Crystal & Symmetry & Case & Theory & Remark & Result & measured \\
\hline
delafossite copper indium oxide & R-3m & +0.8% biaxial strain in the (11-20) plane & SevenNet-l3i5 (machine-learned potential) & - & lowest zone-centre optic mode frequency (negative when imaginary) 119.0 cm^-1 & - \\
In1 Na5 S4 & P2$_{1}$/m & - & PBE0@PBE & - & calculated smallest valence-to-conduction band gap at the same k-point 3.717 eV & - \\
silver carbonate & C2/m & at 7.5 GPa & HSE06@PBE & - & calculated E$_{gap}$ 1.82 eV & Ag2CO3 (monoclinic, P21/m) at ambient pressure: band gap = 2.5 eV \\
ReTcB4 & C2/m & -1.5% biaxial strain in the (001) plane & PBE & - & electronic DOS in a window of about ±0.4 eV centered on the Fermi energy 0.210 states/eV per atom & - \\
lithium tetrabromoaluminate & - & 2D sheet, on the lattice of LiAlCl4 & PBEsol & - & CBM depth below vacuum 3.47 eV & - \\
Ge1 S1 Se1 & P3m1 & - & PBE+D3(BJ) & - & lowest zone-centre optic mode frequency (negative when imaginary) 28.84 cm^-1 & - \\
yttrium tantalate & P-4m2 & - & r2SCAN & doubtful: it includes the strain energy of another functional's geometry & ΔE$_{f}$ -3.36 eV per atom & YTaO4 (M' monoclinic, P2/c): formation enthalpy = -2067 kJ/mol (powder, 298 K, oxide melt solution calorimetry with literature oxide enthalpies) \\
HfSTe & - & sheet & PET-OMat-S (machine-learned potential) & - & ΔE$_{f}$ -1.05 eV per atom & - \\